Computed values

1. ordered Zn0.5Hg0.5S (space group P-4m2): GGA-PBEsol bulk modulus K 69 GPa
2. rock-salt BaS (space group Fm-3m), +0.75% biaxial strain in the (111) plane: GGA-PBE mean atomic volume 33.5 Å³/atom; vs experiment: unstrained BaS (Fm-3m): volume = 32.58 Å³/atom (diffraction)
3. GaN, -1% uniaxial strain along [0001]: GGA-PBE calculated bandgap energy 1.79 eV; vs experiment: unstrained GaN (hexagonal, P63mc): band gap = 3.36 eV (300 K)
4. HfC (space group Fm-3m), on the lattice of TaC: r²SCAN N(E) within ~0.2 eV of EF 0.122 states/eV per atom, direction-averaged Drude plasma frequency 3.663 eV, (ρλ)_avg over directions 27.89 10⁻¹⁶ Ω m²
5. Nb: r²SCAN a-axis lattice constant 3.302 Å, mass per unit volume 8.573 g/cc, average nearest-neighbor distance ⟨dNN⟩ 2.859 Å, d_min(Nb–first shell) 2.859 Å, longest Nb–neighbour distance in the first coordination sphere 2.859 Å; vs experiment: a = 3.299 Å (298 K), density = 8.578 g/cm³ (bcc, single crystal)
6. NaScS2 (space group R-3m): GGA-PBEsol VRH shear modulus G 36.58 GPa, isotropic Young's modulus in the Voigt–Reuss–Hill (VRH) scheme 90.14 GPa, second-order elastic constant C11 122.1 GPa, second-order elastic constant C12 31.79 GPa, second-order elastic constant C13 29.39 GPa
7. TaMoN2 (space group P63/mmc): BLYP mean atomic volume 10.9 Å³/atom
8. 8H-SiC, started as P63mc (form 2): Tersoff (force field) mean atomic volume 10.1 Å³/atom; vs experiment: volume = 10.34 Å³/atom (8-layer polytype, diffraction)
9. TiAg (space group P4/nmm): GGA-PBEsol N(E) within ~0.2 eV of EF 0.579 states/eV per atom, mean Fermi velocity ⟨vF⟩ 3.842 10⁵ m/s, direction-averaged Drude plasma frequency 4.061 eV, bare in-plane plasma frequency ωp,ab 4.385 eV, Drude plasma frequency for light polarized along c 3.320 eV, (ρλ)_avg over directions 12.99 10⁻¹⁶ Ω m²
10. AuCu2In (space group P3m1), on the lattice of AuAg2In: GGA-PBEsol ρλ along the c-axis 12.95 10⁻¹⁶ Ω m²
11. HgTe (space group F-43m), at 8 GPa: GGA-PBEsol VRH shear modulus G 9.40 GPa, isotropic Young's modulus in the Voigt–Reuss–Hill (VRH) scheme 27.12 GPa, second-order elastic constant C11 86.06 GPa, second-order elastic constant C12 77.02 GPa, second-order elastic constant C44 15.26 GPa, polycrystalline Poisson's ratio ν (Hill average) 0.444; vs experiment: HgTe (F-43m) at ambient pressure: shear modulus = 14.6 GPa (290 K, Hill average from single-crystal stiffnesses), Young's modulus = 39.4 GPa (290 K, Hill average from single-crystal stiffnesses), C11 = 54.1 GPa (300 K), C44 = 21.1 GPa (single crystal), Poisson's ratio = 0.344 (isotropic average of measured elastic constants); HgTe (cubic, F-43m) at ambient pressure: C12 = 36.6 GPa
12. GaBP2 (space group P3m1): LDA (VWN) (remark: doubtful: the gap is so narrow that the bands may be inverted) electron effective mass m* 0.33 m_0